Computed values

[r2SCAN] rhombohedral Mn-Co-Ni-Al compound MnCo₂NiAl₄ (R3̄m): mass per unit volume = 5.77 g/cm^3, energy relative to the most stable decomposition products = 58 meV atom⁻¹, atomisation energy per atom = 4.43 eV per atom, N(EF) = 0.26 per eV per atom
[r2SCAN] ZrCoGaAl4 (P4/mmm): net spin moment = 0.00 μB/atom
[r²SCAN+rVV10, averaged at 300 K] Al4Ge3Sb4SiO24 (Cmm2): ⟨mh*⟩ = 2.08 m0
[r2SCAN] LuCuSe2 (P2/m): net spin moment = 0.00 μB/atom
[LDA] TaPd3 (P63/mmc): V/N = 14.6 Å3/atom; vs measured: TaPd3 (I4/mmm): volume = 15.01 Å³/atom (diffraction)
[r2SCAN] orthorhombic Na-Ni-Bi compound NaNiBi (Pnma): net spin moment = 0.00 μB/atom
[r2SCAN] orthorhombic CuMg₂P₂N₅ (Cmc2₁): formation energy from the elements = -0.79 eV per atom
[r²SCAN+U] monoclinic Zn₄FeAlO₇ (zinc iron aluminum oxide) (P2/m): formation energy from the elements = -1.88 eV per atom
[r2SCAN] tetragonal La₁₀Al₂N₅ (lanthanum aluminum nitride) (P4/mmm): surface energy γ of the lowest-energy face in its most stable termination = 0.57 J/m², electron work function for the energetically most favorable surface orientation and termination = 2.36 eV
[HSE06+D3] triclinic C₁₂As₄N₁₂BrF₃₁ (P1): V/N = 13.9 Å3/atom
[r2SCAN] trigonal NiOs₉Cu₆Zn₂H₂ (P3m1): formation energy from the elements = 0.05 eV per atom
[HSE06 with spin-orbit coupling where it matters, over all directions] hexagonal Mg₃ZnO₄ (magnesium zinc oxide) (P6₃/mmc): average electron effective mass = 0.34 m0
[r²SCAN+rVV10] triclinic WSi₇Se₈S₇F(011) slab (P1): specific surface energy = 0.51 J/m²
[HSE06] triclinic In₁₇RuMo₂SbO₃₆ (P1): theoretical band gap = 2.38 eV
[r²SCAN+rVV10] rhombohedral Mg₂Sc₂O₅ (magnesium scandium oxide) (R3̄m): mass per unit volume = 3.68 g/cm^3, energy relative to the most stable decomposition products = 154 meV atom⁻¹, atomisation energy per atom = 6.29 eV per atom
[the study of doping limits (r²SCAN, against HSE06's band edges)] monoclinic RbKBiNbO₆ (Pc): lowest Fermi level attainable by p-type doping, referenced to the VBM = 1.67 eV, n-type Fermi-level limit below EC = -1.14 eV